DFT results

formula	space group	system	functional	remark	result	experimental value
scheelite-type SrMoO4	I41/a	start: r²SCAN	GW (G0W0@r2SCAN)	-	theoretical band gap 6.2 eV	-
SmN	Fm-3m	-	r2SCAN	-	formation energy -1.7 eV per atom	formation enthalpy = -330 kJ/mol (rock salt)
FeZrSbO6	P21/c	-	r2SCAN	-	bulk modulus 130 GPa	-
La2O	R-3m	-	rev-vdW-DF2	-	theoretical band gap 0.0 eV	-
W2B	I4/mcm	-	r2SCAN	-	density 17.11 g/cm³; energy above competing phases -16 meV/atom; cohesive energy 7.64 eV/atom; states at Fermi level 0.54 per eV per atom	density = 17.09 g/cm³
La2Cu2Al	Immm	-	r2SCAN	-	density 6.38 g/cm³; energy above competing phases 9 meV/atom; cohesive energy 4.14 eV/atom; states at Fermi level 1.00 per eV per atom	-
Sn2MoO6	P4_2/mnm	-	Boltzmann equation in r2SCAN	without scattering by spins	ratio of the lattice thermal conductivity in r2SCAN at 300 K in the best direction to that in the worst 1.1; lattice thermal conductivity in r2SCAN at 300 K in the worst direction 15.15 W/(m K); mean lattice thermal conductivity at 300 K by the Boltzmann equation in r2SCAN 16.13 W/(m K)	-
Hf2ZnN	Cmcm	-	the bands' velocities (r2SCAN, with PBEsol's spin-orbit correction)	-	plasma energy in r2SCAN 3.37 eV	-
CdSnF6	R-3	-	r2SCAN-L	-	change of ¹⁹F's shielding with volume 0.69 ppm per %; largest span of ¹⁹F's shielding 109 ppm	-
Bi2WO6	Aea2	-	HSEsol	-	volume 14 Å³ per atom	Bi2WO6 (Pca21): volume = 13.53 Å³/atom (296 K, diffraction)
Sc2AsSe	Imma	-	r2SCAN	-	density 4.95 g/cm³; energy above competing phases 12 meV/atom; cohesive energy 5.12 eV/atom; states at Fermi level 0.39 per eV per atom	-
ordered SrSe0.25S0.75	C2/m	-	r2SCAN+rVV10	-	lattice thermal conductivity in its best direction at 300 K by the Boltzmann equation in r2SCAN 8.11 W/(m K); rise in the lattice thermal conductivity in r2SCAN with dispersion forces at 300 K with one isotope of each element 1.3 %	-
CuTi2O5	C2/c	-	r2SCAN	-	net magnetic moment 0.0 μB per atom	-
CaGaGeH	P3m1	-	r2SCAN+rVV10	-	net magnetic moment 0.0 μB per atom	-
Cs3FeO3	P2_1/c	-	HSE06	-	theoretical band gap 3.5 eV	-
MgB2O4	Pbcn	-	r2SCAN+rVV10	-	shear modulus 26 GPa; Young's modulus 71 GPa	-